Calculated properties

When cubic niobium rhodium silicide NbRhSi (F-43m) is calculated with MS2, the atomic volume is 16.8 Å³/atom. Experiment gives NbRhSi (Pnma) a volume of 14.48 Å³/atom (diffraction). We ran MACE-MPA-0 (machine-learned potential) on trigonal GaAl₃N₂P₂ (P3m1) (+4.5% (0001) biaxial strain, out-of-plane dimension fixed) (remark: without LO-TO splitting) and found that its highest-frequency Γ mode without LO–TO splitting is 615 1/cm. When monoclinic scandium indium aluminum nitride ScInAl₂N₄ (P2/m) (at 4 GPa) is calculated with DFT-PBEsol, the atomic volume is 9.9 Å³/atom. We ran PBE0 on trigonal Cd₃Se₂Te (P3m1) ((0001) in-plane biaxial strain of +3%) and found that its calculated direct gap Eg,dir is 1.672 eV, its strain energy Es is 13.30 meV/atom and its mean biaxial stress (tension positive) is 2.226 GPa.